PBEsol+D3(BJ) predicts that ordered Rb<sub>0.75</sub>K<sub>0.25</sub>Na<sub>0.5</sub>Li<sub>0.5</sub>Te (space group No. 42) has a calculated smallest direct gap of 2.063 eV.

Measurements on HgTe (F-43m) find a band gap of 0.0 eV (300 K). r²SCAN+D3(BJ) predicts that cinnabar HgTe has a calculated smallest direct gap of 0.941 eV.

HSE06 predicts that Ag<sub>2</sub>CaSiS<sub>4</sub> (space group No. 31) has a calculated smallest direct gap of 3.268 eV and a median energy of the optical transitions of 7.169 eV.

r²SCAN+D3(BJ) gives P<sub>2</sub>S<sub>2</sub>Se (space group No. 166) a calculated smallest direct gap of 0.678 eV.

HSE06 gives ordered CaHf<sub>0.5</sub>Ti<sub>0.5</sub>O<sub>3</sub> (space group No. 87) (at 1.5 GPa) a calculated smallest direct gap of 4.644 eV.

PBEsol predicts that ordered Sn<sub>0.5</sub>Ge<sub>0.5</sub>O<sub>2</sub> (space group No. 119) has a calculated smallest direct gap of 1.870 eV.

DD-r²SCANH gives C<sub>8</sub>H<sub>7</sub>BrSe<sub>2</sub> (space group No. 2) a calculated smallest direct gap of 2.676 eV.

Experiment gives unstrained SiO2 (P42/mnm) an optical gap of 8.75 eV (single crystal, 290 K, optical absorption threshold). GLLB-SC predicts that alpha-quartz SiO2 (space group P3221) (+4.5% shear strain between [0001] and [11-20]) has a calculated smallest direct gap of 10.07 eV.

HSE06+D3 predicts that C6H11AuCl2S3 (space group P212121) (-1% uniaxial strain along [001]) has a calculated smallest direct gap of 4.703 eV and a hole mass (harmonic mean over directions) of 4.781 m_e.

Measurements on CaIn2O4 (orthorhombic, Pnma) find a band gap of 3.88 eV (powder, diffuse reflectance). HSE06+D3(BJ) predicts that CaIn2O4 (space group I4/mmm) has a calculated smallest direct gap of 2.273 eV.

HSE06+D3 predicts that CO<sub>2</sub> (space group No. 62) has a calculated smallest direct gap of 8.437 eV and a hole mass (harmonic mean over directions) of 3.998 m_e.

HSE06 predicts that CaBi<sub>2</sub>O<sub>6</sub> (space group No. 162) (remark: doubtful: two programs disagree under PBEsol) has a calculated smallest direct gap of 3.021 eV.